DFT results

Calculations on ordered Cd0.25Zn0.75Se (P3m1) with PET-OMAD-S (machine-learned potential) yield a K_0 of 58 GPa.
With SevenNet-l3i5 (machine-learned potential), we obtain for B2AlAs3 (Imm2) a K_0 of 76 GPa.
Calculations on Zn3HgMgS5 (R3m) with PW91 yield a K_0 of 62 GPa.
Calculations on ordered HgCl0.5I0.5 (I4mm) with DFT (LDA) yield a K_0 of 28 GPa.
Calculations on W2HfN3 (P-3m1) with MACE-MPA-0 (machine-learned potential) (remark: doubtful: it relaxed to a cell whose proportions differ from the given one's by over 8%) yield a K_0 of 216 GPa.
Calculations on AlCoFeMn (F-43m) with MACE-MPA-0 (machine-learned potential) yield a K_0 of 179 GPa.
Calculations on B6N5P (P-6m2) with MACE-MPA-0+D3(BJ) (machine-learned potential) yield a K_0 of 156 GPa.
Calculations on AlN (F-43m) with DFT-PBE yield a K_0 of 189 GPa. When AlN (P63mc) is measured, the bulk modulus is 205 GPa.
Calculations on rock-salt SnSe (Fm-3m) with DFT (LDA) yield a K_0 of 60 GPa. Measurements on SnSe (Pnma) find a bulk modulus of 31 GPa (isothermal).
With DFT-PBEsol, we obtain for InSb (F-43m) (on the lattice of GaSb) a K_0 of 100 GPa. As measured, unstrained InSb (zincblende, F-43m) has a bulk modulus of 47 GPa.
With DFT (LDA), we obtain for AlBNAs (P-6m2) (on the lattice of AlBNP) a K_0 of 106 GPa.
Calculations on TiN (Fm-3m) (on the lattice of TiC) with MACE-MPA-0 (machine-learned potential) yield a K_0 of 202 GPa. As measured, unstrained TiN (Fm-3m) has a bulk modulus of 282 GPa (powder, radial X-ray diffraction in a diamond-anvil cell at 54.7 degrees).
With PET-OMAD-S (machine-learned potential), we obtain for Ga3NPAs (Imm2) a K_0 of 94 GPa.
With DFT-PBEsol, we obtain for ordered Sc0.5In0.5N (P3m1) a K_0 of 139 GPa.
Calculations on Mo3HfN4 (P-3m1) with PET-MAD-S 1.6 (machine-learned potential) yield a K_0 of 297 GPa.
With PET-OMAD-S+D3(BJ) (machine-learned potential), we obtain for SnRbCsI6 (F-43m) a K_0 of 17 GPa.